First-principles data

PBE+D3(BJ) gives 1T-HfSe2 [P-3m1, trigonal] (-0.8% (0001) biaxial strain) a lowest zone-centre optic mode frequency (negative when imaginary) of 93.50 1/cm.
PBE+U predicts that Gd2NiAsP [P63/mmc] has a largest local spin magnetic moment μ_spin of 6.900 μB.
As measured, PbSe (Fm-3m) has a band gap of 0.27 eV (powder, diffuse reflectance). GW (G0W0 from PBE) predicts that rock-salt PbSe has a calculated band gap of 0.6 eV.
vdW-DF-C09 gives P2Pd [I4/mmm, tetragonal] a density of states N(E) averaged over approximately EF ± 0.2 eV of 0.517 states/eV per atom and an average Fermi velocity of 5.357 10⁵ m/s.
EAM (force field) gives hcp Al [P63/mmc, hexagonal] (biaxially strained by +1% in the (0001) plane, cell otherwise fixed) a lowest zone-centre optic mode frequency (negative when imaginary) of 115.3 1/cm.
DFT (PBE) predicts that an ultrathin sheet of S3Sb2 has an E_vac − E_CBM of 5.2 eV.
DFT (PBE) gives S2Se3Zn5 [I-4m2, tetragonal] (+0.5% (100) biaxial strain) a c of 28.22 Å, a calculated density of 4.668 g/cm3, an avg. NN distance rNN of 2.421 Å, a smallest first-neighbour distance of sulfur of 2.386 Å, a longest S–X distance (X = first-shell neighbor) of 2.392 Å and a lattice strain Δd/d0 of the (100) planes of -0.349 %.
In experiments on unstrained AgAlTe2 (chalcopyrite, I-42d), the band gap is 2.27 eV (300 K). HSE06 hybrid DFT gives chalcopyrite AgAlTe2 (uniaxial [100] strain of -1.5%) a calculated direct band gap of 2.125 eV.
PET-OMAD-S (machine-learned potential) gives As8GeSi4Sn [Pm, monoclinic] an E_f of 0.2 eV per atom.
GFN1-xTB (tight binding) predicts that As2Ga5P2Sb [R3m, rhombohedral] (-0.8% (10-10) biaxial strain) has an E_strained − E_unstrained of 1.016 meV atom⁻¹ and a mean biaxial stress (tension positive) of -0.887 GPa.
r2SCAN meta-GGA gives SnSiO4 [Cmmm] (+2.25% shear strain between [001] and [010]) (remark: without LO-TO splitting) a highest phonon wavenumber at q = 0 (without LO–TO splitting) of 858 1/cm.
DFT (PBEsol) gives Cd2SeTe [R3m, rhombohedral] (+1.5% (0001) biaxial strain) (remark: without LO-TO splitting) a highest phonon wavenumber at q = 0 (without LO–TO splitting) of 173 1/cm.
HSE06+D3(BJ)-ATM gives K6O7Si2 [P21/c, monoclinic] a calculated band gap of 5.3 eV.
DFT (PBEsol) predicts that AuCoNi2Si4 [Pm, monoclinic] has an average distance from the Au site to its 10 nearest neighbors of 2.611 Å.
SevenNet-0 (machine-learned potential) gives C2NbSi [P63mc, hexagonal] (remark: doubtful: it relaxed to a cell whose proportions differ from the given one's by over 8%) a B0 of 186 GPa.
HSE06@PBE gives WGeO4 [Pnna] (-0.5% biaxial strain in the (010) plane) a calculated direct band gap of 2.275 eV.
r2SCAN meta-GGA gives NaZnBO3 [C2/c] a hole conductivity effective mass (directional harmonic mean) of 1.393 m_e.
DFT (PBEsol) predicts that an ultrathin sheet of OPb (+2% uniaxial strain along the shortest lattice vector, other dimensions fixed) (remark: without LO-TO splitting) has a highest phonon wavenumber at q = 0 (without LO–TO splitting) of 516 1/cm.
DFT (PBEsol) predicts that In2PAs [P-4m2] (+1% uniaxial strain along [001]) (remark: without LO-TO splitting) has a highest phonon wavenumber at q = 0 (without LO–TO splitting) of 294 1/cm.
HSE06@PBE predicts that an ultrathin sheet of InSe (biaxial in-plane strain ε = +0.75%) has an E_vac − E_CBM of 4.5 eV.
GFN1-xTB (tight binding) gives Pb4SSe2Te [Cm, monoclinic] a volume per atom of 26 Å³/atom.
DFT-LDA predicts that Cl4MgZn [P-4m2, tetragonal] (remark: without LO-TO splitting) has a highest phonon wavenumber at q = 0 (without LO–TO splitting) of 429 1/cm.
DFT-LDA gives AlO3Ti [P3m1, trigonal] (with the lattice vectors of AlYO3) a net spin moment of 0.2 μB/atom.
PET-OMat-S (machine-learned potential) predicts that Hf2NbO8Zr [Amm2, orthorhombic] (uniaxial [100] strain of +1.5%) has a volume per atom of 11 Å³/atom.